Melting point: theory against experiment

hcp Mg. Calculations give 935.5 K with GGA-PBEsol and 1043 K with r²SCAN. In the lab it is 648.8 °C, or 921.9 K, 649 °C, or 922 K (99.7% purity) and 923 K (CRC Handbook value).

hexagonal VSi2. Calculations give 1980 K with PET-OMat, by thermodynamic integration, by a universal potential. Measurements give 1699 °C, or 1972 K (C40), 1950 K and 1680 °C, or 1953 K (hexagonal).

beta′-AuZn. Calculations give 833.5 K with GGA-PBEsol. Measurements give 760 °C, or 1033 K, 744 °C, or 1017 K and 751 °C, or 1024 K (β, CsCl type).

rock-salt CaSe. Calculations give 2503 K with r²SCAN. Measurements give 1400 °C, or 1673 K.

L12 TaRh3. Calculations give 2426 K with GGA-PBEsol. In the lab it is 2125 °C, or 2398 K (congruent).

C54 TiSi2. Calculations give 1746 K with r²SCAN. Experiment gives 1540 °C, or 1813 K (C54 orthorhombic).

wurtzite CdS (P63mc). Calculations give 1541 K with r²SCAN. Measurements give 1748 K (handbook value) and 1500 °C, or 1773 K (approximate).

orthorhombic LaScO3 (Pnma). Calculations give 2372 K with PET-MAD, by thermodynamic integration, by a universal potential. Experiment gives 2660 K.